First-principles data

Task: estimate the DFT-r2SCAN result for Rh2O3(II)-type In₂O₃.
Answer: average volume per atom 12.3 Å^3/atom
As measured, In2O3 (R-3c) has a volume of 12.61 Å³/atom (diffraction).

Task: estimate the r2SCAN+U result for Ca2MnMoO6 in P21/c.
Answer: bulk modulus K 142 GPa